Within DFT (LDA), defect chalcopyrite cadmium gallium selenide (+1.5% (001) biaxial strain) is found to have a V/N of 24.9 Å³/atom. In the lab, unstrained CdGa2Se4 (I-4) shows a volume of 25.28 Å³/atom (diffraction).

orthorhombic Sn3AlV12 (Pmmm) (+1.5% (100) biaxial strain) was studied in PET-OMat-S (machine-learned potential), where its V/N equals 15.1 Å³/atom.

InScO3 (P3m1) was studied in MACE-MPA-0+D3(BJ) (machine-learned potential), where its V/N equals 13.5 Å³/atom.

Within PBE+D3(BJ), Sb8Se3Te (P3m1) is found to have a V/N of 28.1 Å³/atom.

Within DFT-PBEsol, rhombohedral CdBe3S3Se (R3m) is found to have a V/N of 17.1 Å³/atom.

Within MACE-MPA-0+D3(BJ) (machine-learned potential), orthorhombic Ag2GeS3 (Cmc21) is found to have a V/N of 22.0 Å³/atom. In the lab, it shows a volume of 22.06 Å³/atom (diffraction).

Within DFT-PBEsol, fluorite-type SrCl2 (Fm-3m) (started as Pbcn) is found to have a V/N of 27.5 Å³/atom. Experiment gives it a volume of 28.30 Å³/atom (diffraction).

Within PET-MAD-S 1.6+D3(BJ) (machine-learned potential), In2AlP2As (Cm) (+2% uniaxial strain along [010]) is found to have a V/N of 24.5 Å³/atom.